First-principles data

wurtzite gallium monophosphide, Nb at the Ga position, 1 of 18 replaced / r2SCAN meta-GGA / theoretical widest gap near the Fermi level: 0.863 eV / theoretical gap between filled and empty levels: 0.863 eV [measured: GaP (P63mc): band gap = 2.19 eV (nanostructure, film, 10 K, photoluminescence excitation)]
tetragonal lead titanium oxide, Te at the Pb position, 1 of 8 replaced / DD-r²SCANH / theoretical widest gap near the Fermi level: 2.485 eV / theoretical gap between filled and empty levels: 0.662 eV / net spin moment of the cell: 1.996 μB / largest spin moment on one atom: 0.290 μB